Simulation summary

Calculations on CdI2-type zirconium diselenide with optB86b-vdW yield a magnetic moment per atom of 0.0 μ_B/atom.
Calculations on potassium calcium fluoride (KCaF₃) (Pnma) with hybrid DFT (HSE06) yield a calculated E_gap of 9.0 eV. Experiment gives it a band gap of 10.86 eV.
With DFT (r2SCAN), we obtain for tantalum gold carbide (Ta₆Au₇C₄) (R-3m) a calculated E_gap of 0.0 eV.
Calculations on calcium orthotellurate (Ca₃TeO₆) (Ia-3) with DFT (r2SCAN) yield a mean atomic volume of 14 A^3/atom.
Calculations on intermetallic Ba₂PtAu₂ (Amm2) with DFT (r2SCAN) yield a formation enthalpy of -0.8 eV per atom.
With hybrid DFT (HSE06), we obtain for SnSi9 (P21) a calculated direct band gap of 1.50 eV and a calculated band-gap energy (incl. SOC) of 0.94 eV.
Calculations on AlITe (Pnma) with r2SCAN+rVV10 yield an elastic shear modulus of 11 GPa and a modulus of elasticity in tension of 28 GPa.
Calculations on AlBe₂CuHgTe₅ (C222) with DFT (r2SCAN) yield a bulk modulus K of 54 GPa.
With DFT (r2SCAN), we obtain for the dilute limit of Cu doping in scandium hafnium tungsten carbide (ScHfW₃C₅) (Pmma) an E_sol(Cu) of 2.50 eV, a solution energy of Cu at the solubility limit of 2.50 eV, a relaxation volume of the Cu solute of 11.1 Å^3 and an enthalpy of solution at saturation relative to that from the pure element of 0.00 eV.
With DFT (r2SCAN), we obtain for Hf2TaNbC4 (Imma) a magnetic moment per atom of 0.0 μ_B/atom.
Calculations on A15 trichromium silicide with DFT (PBEsol) yield a mean atomic volume of 11 A^3/atom. When it is measured, the volume is 11.81 Å³/atom (diffraction).
Calculations on IrSiTe (P2₁/c) with r2SCAN+rVV10 yield a mean atomic volume of 19 A^3/atom.